Calculated properties

Formula; Space group; Case; Theory; Remark; Result; experiment
ordered W₀.₂₅Mo₀.₇₅Te₂; P6̄m2; -; rev-vdW-DF2; -; CBM effective mass 0.49 m₀; -
Y2ZnSe4; Fd-3m; -; MACE-MPA-0 (machine-learned potential); -; average volume per atom 28 Å³ per atom; -
α-potassium bifluoride; -; under uniaxial strain of +1.5% in the [100] direction; DFT-PBE; -; "unit-cell edge length c 6.894 Å; density 2.264 g/cm^3; average nearest-neighbor distance 1.564 Å; minimum distance from H to its nearest neighbors 1.153 Å; first-shell H bond distance (max.) 1.153 Å; average transverse strain -0.429 %"; unstrained KHF2 (I4/mcm): a = 5.668, c = 6.801 Å (X-ray diffraction), density = 2.37 g/cm³
NbWTa₂S₃Te₃Se₂; P3m1; ε_biax = -3% in the (0001) plane; rVV10; -; "D(E) averaged from about 0.4 eV below to about 0.4 eV above EF 0.695 states/eV per atom; avg. in-plane stress (+ = tension) -5.209 GPa"; -
GaAlSb2; R3m; -2.25% uniaxial strain along [0001], other dimensions held; SevenNet-l3i5 (machine-learned potential); -; "E_strained − E_unstrained 3.155 meV/atom; longitudinal stress in uniaxial tension (+) or compression (−) -1.518 GPa"; -
KCuPbN₂; P4̄m2; -; DFT-PBE; -; calculated band-gap energy 0.0 eV; -
MnPtBi; P4₂/mmc; -; rev-vdW-DF2; -; "D(E) averaged from about 0.2 eV below to about 0.2 eV above EF 0.521 states/eV per atom; spin polarization P close to the Fermi level -22.16 %; maximum local spin moment 4.022 μB"; -
6H-silicon carbide; P6₃mc; input structure: variant 2 in space group P63mc; Tersoff (force field); -; average volume per atom 10 Å³ per atom; volume = 10.36 Å³/atom (6-layer polytype, diffraction)
In₂BN₂As; Imm2; -; PET-MAD-S 1.6 (machine-learned potential); -; average volume per atom 15 Å³ per atom; -
tetragonal hafnium oxide; -; ε_biax = -1.5% in the (001) plane; SCAN; -; "E_strained − E_unstrained 10.85 meV/atom; avg. in-plane stress (+ = tension) -10.09 GPa"; -
ordered In₀.₅Al₁.₅O₃; R3̄; -; GW (G₀W₀@PBE); -; calculated minimum direct band gap 6.224 eV; -
cubic silicon nitride; -; -; DFT-PBE; -; "lattice constant a 7.788 Å; density 3.946 g/cm^3; average nearest-neighbor distance 1.816 Å"; a = 7.738 Å (γ, spinel), density = 4 g/cm³ (cubic spinel, X-ray density, X-ray diffraction)
CuInW2O8; P2; -1% uniaxial strain along [001]; DFT-r2SCAN; doubtful; hole effective mass (harmonic mean over directions) 2.963 m₀; -
body-centered cubic silver; -; -; DFT-PBE; -; average volume per atom 18 Å³ per atom; Ag (Fm-3m): volume = 17.05 Å³/atom (293 K, diffraction)
ordered Sr₀.₅Ba₀.₅H₂; P4/mmm; -; AM05; without LO-TO splitting; top zone-centre optical mode 965 cm⁻¹; -
Sb₃Se₂S; P3̄m1; -; DFT-PBEsol; -; formation energy -0.1 eV atom⁻¹; -
zinc-blende CdTe; F-43m; -0.75% biaxial strain in the (001) plane; PBEsol+D3; -; lowest q = 0 optical phonon frequency ν_opt (minus sign if imaginary) 150.2 cm⁻¹; -
FeCo4Ni3; P3m1; +5.4% shear strain between [11-20] and [1-100]; TPSS; -; "D(E) averaged from about 0.2 eV below to about 0.2 eV above EF 0.994 states/eV per atom; spin polarization P close to the Fermi level -68.35 %; maximum local spin moment 2.444 μB"; -
Li6NBr3; Fm-3m; -; SevenNet-0 (machine-learned potential); -; lowest q = 0 optical phonon frequency ν_opt (minus sign if imaginary) -133.9 cm⁻¹; -
Hg₂GeSe₄; Aem2; -; DFT-PBE; -; calculated band-gap energy 0.0 eV; Hg2GeSe4 (I-4): optical gap = 1.17 eV (at an unstated temperature, by diffuse reflectance)
hexagonal lanthanum oxide; -; under uniaxial strain of -2% in the [0001] direction; PBE+D3(BJ); doubtful; hole effective mass (harmonic mean over directions) 1.797 m₀; -
Ag₂NiSn; F4̄3m; uniaxial strain ∥ [001]: -1.5%, transverse dimensions constant; LAK; -; "D(E) averaged from about 0.2 eV below to about 0.2 eV above EF 0.370 states/eV per atom; Fermi velocity averaged over the Fermi surface 9.079 10⁵ m/s"; -
W2SSe3; -; sheet, +0.8% uniaxial strain in its plane, at right angles to a shortest lattice vector; DFT-PBEsol; -; calculated minimum direct band gap 1.667 eV; -
GePbC₂; P3m1; -; DFT-r2SCAN; doubtful: it includes the strain energy of another functional's geometry; formation energy 1.3 eV atom⁻¹; -